First-principles data

PBEsol gives CdMnPI (space group Cm) (+2% equibiaxial strain in (001), other strain components zero) an average nearest-neighbor distance of 2.501 Å, a min. P–1NN distance of 2.345 Å and a longest P bond length in the first coordination shell of 2.571 Å.

AM05 gives WMoO6 (space group P4/mmm) (remark: doubtful) an electronic density of states near the Fermi level (within about 0.2 eV) of 0.122 states/eV per atom.

SCAN gives LiV2O4 spinel a net magnetization of 0.4 μB/atom.

GFN1-xTB (tight binding) predicts that Co2NiSi6 (space group I4/mmm) (+2% biaxial strain in the (100) plane, other dimensions held) has a total energy per atom referenced to zero strain of 9.477 meV atom⁻¹ and a ⟨σ∥⟩ (tension positive) of 5.055 GPa.

r²SCAN gives LiAu7O4 (space group C2/m) a mean atomic volume of 17 Å3/atom.

PBEsol gives Nb2O5 (space group C2/m) a lowest optical-branch frequency at the BZ center (negative for an imaginary mode) of 85.33 cm-1.

LAK gives WMoO5 (space group Amm2) an electronic density of states near the Fermi level (within about 0.2 eV) of 0.293 states/eV per atom.

LDA predicts that CuPt-ordered InGaAs2 (space group R3m) (remark: doubtful) has a density of 5.610 g/cm³.

PBEsol gives CoPdNi2Si8 (space group Cm) a ΔEf of -0.4 eV per atom.

LDA gives Ba2ZrTiO6 (space group I4mm) (in the Pb2ZrTiO6 lattice) a low-frequency dielectric constant of 104.

revPBE gives CoGe (space group Pm-3m) (remark: without LO-TO splitting) a maximum zone-center phonon frequency (no LO-TO splitting) of 164 cm-1.

PBE+D3 predicts that SnSiO4 (space group Cmmm) (uniaxial strain ε = +1.6% along [100]) has a total energy per atom referenced to zero strain of 3.184 meV atom⁻¹ and an applied uniaxial stress (σ > 0 for tension) of 5.989 GPa.

PBE gives CO2 (space group Fm-3m) a ΔEf of 2.3 eV per atom.

In experiments on unstrained PbSe0.5Te0.5 (alloy, Fm-3m), the band gap is 0.3 eV (300 K, optical gap). mBJ predicts that Pb2SeTe (space group Pmc21) (-1.5% biaxial strain in the (100) plane) has a computed electronic band gap of 0.4 eV.

PET-OMAD-S (machine-learned potential) gives SrCu2Sb2 (space group P4/nmm) (+0.5% equibiaxial strain in (001)) a mean atomic volume of 22 Å3/atom.

PET-MAD-S 1.6 (machine-learned potential) gives Ti2HfCN2 (space group Immm) an E − E(Imm2 ordering) of 5.944 meV atom⁻¹.

r²SCAN predicts that ZrSi4CGe4 (space group Imm2) has a density of 4.209 g/cm³, an average nearest-neighbor distance of 2.266 Å, an a-axis lattice constant of 3.661 Å, a lattice constant b of 3.899 Å, a unit cell dimension c of 27.97 Å and a mean distance between the zirconium site and the 2 closest atoms of 2.169 Å.

PBEsol gives GeSi7 (space group P-4m2) a computed lowest direct bandgap of 0.558 eV.

MACE-MPA-0 (machine-learned potential) gives Na3LiAl4O8 (space group C2) a mean atomic volume of 13 Å3/atom.

r²SCAN gives Pb3CdSn2S6 (space group Cmmm) (-0.75% equibiaxial strain in (100)) an a-axis lattice constant of 5.889 Å, a lattice constant b of 17.28 Å, a unit cell dimension c of 5.830 Å, a density of 6.515 g/cm³, an average nearest-neighbor distance of 2.795 Å and a min. Pb–1NN distance of 2.847 Å.

Experiment gives unstrained C (diamond, Fd-3m) a band gap of 5.5 eV (298 K). PBE predicts that C (space group Fd-3m) (+4.5% uniaxial strain along [001]) has a computed electronic band gap of 3.4 eV.

Measurements on Ni0.5Zn0.5Fe2O4 (alloy, Fd-3m) find an optical gap of 2.02 eV (ceramic, direct, sintered at 700 C). HSE06 predicts that ZnNiFe4O8 (space group R3m) has a computed electronic band gap of 2.4 eV.

PET-OMat-S (machine-learned potential) predicts that CuCrHfSe4 (space group P2/m) has a Voigt–Reuss–Hill shear modulus of 21.17 GPa, a Young's modulus (Voigt–Reuss–Hill average) of 56.13 GPa, a Hill-averaged Poisson ratio of 0.326, a longitudinal sound speed in the polycrystalline material of 3.436 km s⁻¹, an isotropic aggregate VS of 1.746 km s⁻¹ and a ΘD (elastic) of 211.7 K.

r2SCAN+D3(BJ) predicts that HfPtTe4 (space group P2/m) (pressurized to 4 GPa) has an a-axis lattice constant of 5.986 Å, a lattice constant b of 3.951 Å, a unit cell dimension c of 6.619 Å, a density of 9.379 g/cm³, an average nearest-neighbor distance of 2.740 Å and a min. Te–1NN distance of 2.676 Å.